First-principles data

sX-LDA run on MnFe2MgN in P4/mmm, +2% biaxial strain in the (001) plane, other dimensions held finished: max. atomic spin moment ms = 3.968 μB
DFT-HSE06 run on Mn1 O6 Ra1 Te1 in P312, no. 149, at p = 6 GPa finished: max. atomic spin moment ms = 2.917 μB
DFT (LDA) run on As2 La2 Mn1 S2 Zn1 in P-4m2, no. 115, +1% (100) biaxial strain finished: max. atomic spin moment ms = 3.498 μB
DFT (LDA) run on Co1 Cu1 Fe1 Ge1 Sn1 in Pmma, no. 51, two-up, two-down spin sequence finished: max. atomic spin moment ms = 0.000 μB
MS2 run on Cu1 F5 Fr2 in P4/mmm, no. 123 finished: max. atomic spin moment ms = 1.143 μB
N12-SX run on Ag1 Er1 Te2 in P-42₁m, no. 113 finished: max. atomic spin moment ms = 2.983 μB
DFT-r2SCAN run on Fe1 O3 Tl1 in R-3, no. 148, [1-100]–[11-20] shear strain: +2.25% finished: max. atomic spin moment ms = 2.417 μB, energy difference ΔE with respect to the unstrained lattice = 1.108 meV atom⁻¹, shearing stress (τ) = 1.062 GPa
r2SCAN+rVV10 run on I1 O1 V1 in P2/c, no. 13 finished: max. atomic spin moment ms = 1.853 μB
DFT-r2SCAN run on alpha-Fe2O3 in R-3c finished: max. atomic spin moment ms = 4.183 μB; vs experiment: ordered moment = 4.22 μB (powder, for Fe, neutron diffraction)
DFT-PBEsol run on NaBaVF6 in P312, +1% biaxial strain in the (0001) plane finished: max. atomic spin moment ms = 1.798 μB, energy difference ΔE with respect to the unstrained lattice = 0.715 meV atom⁻¹, ⟨σ∥⟩ (tension positive) = 0.640 GPa
HISS run on Bi1 Cr1 Se2 in R-3m, no. 166 finished: max. atomic spin moment ms = 3.133 μB
DFT-HSE06 run on Ag3 C6 Fe1 N6 in P-31m, no. 162 finished: max. atomic spin moment ms = 0.980 μB
mBEEF run on nickel tungstate in P2/c, no. 13, +4.5% strain applied along the [010] axis finished: max. atomic spin moment ms = 1.688 μB; vs experiment: NiWO4 (P2/c): ordered moment = 2.25 μB (for Ni, by neutron diffraction, on a single crystal)
rev-vdW-DF2 run on SmSI in R-3m finished: max. atomic spin moment ms = 5.195 μB
HSE12s run on Cl6 Na2 Os1 in R-3, no. 148, -1.5% (0001) biaxial strain finished: max. atomic spin moment ms = 1.687 μB
DFT-HSE06 run on Rb2MnI6 in Fm-3m finished: max. atomic spin moment ms = 4.046 μB
r2SCAN0 run on C₆H₁₆CoN₁₀O₈ in P-1, no. 2, +3.6% (001) biaxial strain finished: max. atomic spin moment ms = 2.797 μB
rev-vdW-DF2 run on trippkeite (copper(II) metaarsenite), +1.5% (110) biaxial strain finished: max. atomic spin moment ms = 0.611 μB, energy difference ΔE with respect to the unstrained lattice = 1.942 meV atom⁻¹, ⟨σ∥⟩ (tension positive) = 1.565 GPa
WC run on thallium manganese fluoride in Pm-3m, no. 221, +2% strain applied along the [001] axis finished: max. atomic spin moment ms = 4.311 μB; vs experiment: unstrained TlMnF3 (cubic perovskite, Pm-3m): ordered moment = 4.9 μB (for Mn, 4.2 K, neutron diffraction)
mTASK run on MnSe in P-3m1, +2% biaxial strain in the (0001) plane finished: max. atomic spin moment ms = 4.556 μB
DFT-HSE06 run on O17 V9 in P-1, no. 2, +1.5% (001) biaxial strain (remark: doubtful: the cells may differ in a second way, such as a distortion that only some of them made, so their differences needn't come from the stated change) finished: max. atomic spin moment ms = 1.421 μB
DFT-HSE06 run on Fe2 Li2 O5 Se2 Sr3 in I4/mmm, no. 139 finished: max. atomic spin moment ms = 4.203 μB
DFT-PBEsol run on rokühnite (H₄FeO₂Cl₂), +1.5% strain applied along the [001] axis finished: max. atomic spin moment ms = 3.538 μB, stress along the uniaxial loading direction (positive for tension) = 0.520 GPa
DFT-HSE06 run on Ag2 Cu2 O3 in I4₁/amd, no. 141, at p = 3 GPa (remark: doubtful) finished: max. atomic spin moment ms = 0.690 μB